2H-molybdenum disulfide, Si-on-Mo substitution, 1 in 8; rVV10; calculated largest energy gap near the Fermi level: 0.705 eV; calculated E_LUMO − E_HOMO: 0.000 eV
InGeTe in R-3m, Al substituting for In, 1 in 8; HSE12; calculated largest energy gap near the Fermi level: 0.307 eV; calculated E_LUMO − E_HOMO: 0.307 eV
tetragonal CsCuBr3 (cesium copper tribromide) in I4/mmm, neutral vacancy on the Cu sublattice (4-fold site), 30-atom cell; HSE06 (remark: doubtful: the moment doesn't fit the electron count, so bands are partly filled on this k-mesh); calculated largest energy gap near the Fermi level: 2.413 eV; calculated E_LUMO − E_HOMO: 0.000 eV; net μ_spin per cell: 1.5 μ_B; highest spin moment of any atom: 0.544 μ_B; vs lab value: undoped CsCuBr3 (orthorhombic, face-sharing octahedral dimers, C2221): band gap = 1.8 eV (powder, 300 K, diffuse reflectance UV-Vis)
orthorhombic N6OP4 in Pnnm; PBEsol; calculated largest energy gap near the Fermi level: 4.356 eV; calculated E_LUMO − E_HOMO: 4.356 eV
monoclinic O5SiW in C2/c, Ge-on-Si substitution, 1 in 4; r²SCAN; calculated largest energy gap near the Fermi level: 2.928 eV; calculated E_LUMO − E_HOMO: 2.928 eV
tetragonal CsF5Pb2 in I4/mmm, O-on-F substitution (4-fold site), 1 in 20; HSE06; calculated largest energy gap near the Fermi level: 3.309 eV; calculated E_LUMO − E_HOMO: 0.000 eV
orthorhombic CuRb2S4Ta in Fddd; PBEsol; calculated largest energy gap near the Fermi level: 2.312 eV; calculated E_LUMO − E_HOMO: 2.312 eV
triclinic GaIn7S4Se4 in P1, Te-on-Se substitution (site 1 of 4), 1 in 8; HSE06+D3(BJ); calculated largest energy gap near the Fermi level: 1.434 eV; calculated E_LUMO − E_HOMO: 1.434 eV
wurtzite-stannite copper zinc germanium sulfide in Pmn2_1, Te-on-S substitution (site 2 of 3), 1 in 16; DD-RSH-CAM; calculated largest energy gap near the Fermi level: 1.965 eV; calculated E_LUMO − E_HOMO: 1.965 eV; vs lab value: undoped Cu2ZnGeS4 (orthorhombic, Pmn21): band gap = 2.0 eV
monoclinic CuS3ScSn in P2_1/m, neutral interstitial Sn, 36-atom cell; HSE06 (remark: doubtful: the cell, or its vacuum, may be too small for this result); calculated largest energy gap near the Fermi level: 0.604 eV; calculated E_LUMO − E_HOMO: 0.604 eV
AgC2N3 in Pnma; PBE0; calculated largest energy gap near the Fermi level: 5.608 eV; calculated E_LUMO − E_HOMO: 5.608 eV
1T-tin disulfide, Li-on-Sn substitution, 16.7% Li; HSE06; calculated largest energy gap near the Fermi level: 0.709 eV; calculated E_LUMO − E_HOMO: 0.000 eV; net μ_spin per cell: 2.999 μ_B; highest spin moment of any atom: 0.314 μ_B; vs lab value: SnS2 (P-3m1): band gap = 2.22 eV (single crystal, n-type, grown by chlorine vapor transport)
Sr3MoO6 in R-3, K substituting for Sr, 1 in 12; PBEsol (remark: doubtful); calculated largest energy gap near the Fermi level: 2.327 eV
cubic InLiNiZr in F-43m, Pd-on-Ni substitution, 1 in 8; HSE06; calculated largest energy gap near the Fermi level: 0.738 eV; calculated E_LUMO − E_HOMO: 0.738 eV
CaMnC2O6 in R-3, Bi substituting for Ca, 1 in 4; r²SCAN; calculated largest energy gap near the Fermi level: 2.044 eV; calculated E_LUMO − E_HOMO: 0.000 eV
orthorhombic BrLuS in Pmmn, P-on-S substitution, 1 in 8; r2SCAN+D3(BJ)-ATM; calculated largest energy gap near the Fermi level: 1.920 eV; calculated E_LUMO − E_HOMO: 0.670 eV
rhombohedral Br6InKSr2 in R3, neutral K antisite on the Sr site (site 2 of 2), 30-atom cell; HISS; calculated largest energy gap near the Fermi level: 2.742 eV; calculated E_LUMO − E_HOMO: 1.097 eV; net μ_spin per cell: 1 μ_B; highest spin moment of any atom: 0.400 μ_B
orthorhombic La2O5Sn in Pbam, H-on-O substitution (next to 4 La), 1 in 20; vdW-DF-cx; calculated largest energy gap near the Fermi level: 2.167 eV; calculated E_LUMO − E_HOMO: 0.000 eV
monoclinic Mo4SSe2Te5 in Cm, As-on-Se substitution (site 2 of 2), 1 in 4; r2SCAN+rVV10; calculated largest energy gap near the Fermi level: 0.264 eV; calculated E_LUMO − E_HOMO: 0.000 eV
triclinic Ge9Sn7 in P1; HSE06; calculated largest energy gap near the Fermi level: 0.214 eV; calculated E_LUMO − E_HOMO: 0.214 eV
tetragonal Al4As3InP2 in I-4m2; MS0; calculated largest energy gap near the Fermi level: 1.724 eV; calculated E_LUMO − E_HOMO: 1.724 eV
monoclinic Al7As6P in Cm, Sb-on-P substitution, 1 in 5; DD-r2SCANH+SOC; calculated largest energy gap near the Fermi level: 2.263 eV; calculated E_LUMO − E_HOMO: 2.263 eV
MgO in Fm-3m, Ag substituting for Mg, 1 in 16; mTASK; calculated largest energy gap near the Fermi level: 4.942 eV; calculated E_LUMO − E_HOMO: 0.000 eV; vs lab value: undoped MgO (Fm-3m): band gap = 7.8 eV (direct)
monoclinic Mg3O6W in P2_1/c, Ta-on-W substitution, 1 in 4; DSH; calculated largest energy gap near the Fermi level: 4.049 eV; net μ_spin per cell: 1 μ_B; highest spin moment of any atom: 0.370 μ_B